GaScO3 in C2/m, (100) surface, 12.7 Å film / HSE06 hybrid DFT / electron affinity (EA) 2.5 eV
B2NAs in C2/m, #12, +3% biaxial strain in the (010) plane, indexed on the ordered cell / DFT (PBEsol) / lattice parameter along the a axis 13.19 Å / unit-cell edge length b 2.586 Å / lattice constant c 5.507 Å
Mo6RuNi in Pm-3 / BLYP / DOS near E_F (about ±0.4 eV) 1.124 states/eV per atom
BaSrTiNbO6 in F-43m / DFT (PBE) (remark: doubtful: it includes the strain energy of another functional's geometry) / alloy formation enthalpy from the I4/m parent compounds Sr2TiNbO6 and Ba2TiNbO6 6.078 meV per atom
(111) vacancy-ordered double perovskite Cs2TeCl6 surface in Fm-3m, #225, 18.1 Å thick film / r2SCAN meta-GGA / ionization potential (IP) 6.2 eV
ordered Cd0.5Zn0.5O in Pmc21, #26 / MACE-MPA-0+D3(BJ) (machine-learned potential) / volume 14 Å³ per atom
Cd3SSe2 in Imm2, (010) surface, 12.7 Å film / HSE06@PBE / electron affinity (EA) 4.3 eV
Sn2Si4C5Ge in Cm, #8, neutral vacant C site (site 4 of 5), 36-atom host supercell / DFT (PBEsol) / DOS near E_F (about ±0.4 eV) 0.043 states/eV per atom
Ge3Si11 in R3m, #160 / r2SCAN meta-GGA / calculated largest gap near E_F 0.571 eV / calculated energy gap between occupied and unoccupied states 0.571 eV
TiTaSi4 in Amm2, #38, neutral vacant Si site (site 3 of 4), 30-atom host supercell, chemical potentials taken from the elemental phases / r2SCAN+rVV10 (remark: doubtful: it includes the strain energy of another functional's geometry) / energy of formation 0.3 eV
TaTe2 in P63/mmc, #194, freestanding sheet, 2-layer stack / PBE+D3(BJ) / cleavage energy E_cl 0.7 J/m2
(11-20) AlGaO3 surface in R3c, #161, 9.7 Å thick film / HSE06@PBE / ionization potential (IP) 8.4 eV
Y4HfTi2SnO14 in C2/m, #12 / DFT-LDA (remark: doubtful: it includes the strain energy of another functional's geometry) / alloy formation enthalpy from the R-3m parent compounds Y4Ti3SnO14 and Y4Hf3SnO14 1.171 meV per atom
Pd3PtGe2Si2 in Pm, #6 / DFT (PBE) / average distance from Pt to its 10 nearest neighbors 2.716 Å / average distance from Pd to its 10 nearest neighbors 2.729 Å
(100) ordered PbSe0.2Te0.8 surface in C2/m, #12, 13.2 Å thick film / vdW-DF-cx / calculated VBM–CBM gap 0.9 eV
β-InSe in P63/mmc / HSE06 hybrid DFT / calculated largest gap near E_F 1.128 eV / calculated energy gap between occupied and unoccupied states 1.128 eV; vs experiment: band gap 1.27 eV (300 K, optical absorption)
(111) PdPt3 surface in Pm-3m, #221, 6.9 Å thick film / DFT (PBE) / calculated VBM–CBM gap 0.0 eV
(100) Ga2AlSb3 surface in Imm2, #44, 8.8 Å thick film / DFT-LDA / ionization potential (IP) 4.7 eV
ordered Mg0.75Zn0.25O in Pm-3m, #221, Cu substitutional on Mg, site fraction 1/12 / r2SCAN meta-GGA / total magnetic moment per cell 1 μB / max. atomic spin moment m_s 0.687 μB
(100) InGaAlSb3 surface in Imm2, #44, 8.9 Å thick film / DFT (PBEsol) / ionization potential (IP) 4.6 eV
AuCuSn2 in P-6m2 / DFT (PBEsol) / lattice parameter along the a axis 4.228 Å / lattice constant c 10.53 Å
(111) C surface in Fd-3m, #227, 18.6 Å thick hydrogen-passivated film / DFT-LDA / electron affinity (EA) 1.0 eV
(110) Nb2CrFe surface in P4/mmm, #123, 6.5 Å thick film / DFT (PBEsol) / surface energy γ 2.7 J/m2
Sn2NBr in Pmn21, sheet, 2 layers / PET-MAD-S 1.6+D3(BJ) (machine-learned potential) / cleavage energy E_cl 0.3 J/m2